Simulation summary

Nb$_{3}$TaC$_{3}$ (R3m) by MACE-MPA-0 (machine-learned potential) (remark: without LO-TO splitting) → maximum zone-center phonon frequency (no LO-TO splitting) 622 1/cm
monoclinic MnCoCl2Br2 (C2/m, #12) by rVV10 (remark: not the ground state; without LO-TO splitting) → maximum zone-center phonon frequency (no LO-TO splitting) 224 1/cm
Ga3PAs2 (P3m1), +0.5% biaxial strain in the (0001) plane by GFN1-xTB (tight binding) (remark: without LO-TO splitting) → maximum zone-center phonon frequency (no LO-TO splitting) 311 1/cm
wurtzite InAs, -4.5% biaxial strain in the (0001) plane by PET-OMAD-S (machine-learned potential) (remark: without LO-TO splitting) → maximum zone-center phonon frequency (no LO-TO splitting) 226 1/cm; vs experiment: InAs (P63mc): highest zone-centre phonon 217.2 cm⁻¹ (nanostructure, 78 K, Raman scattering)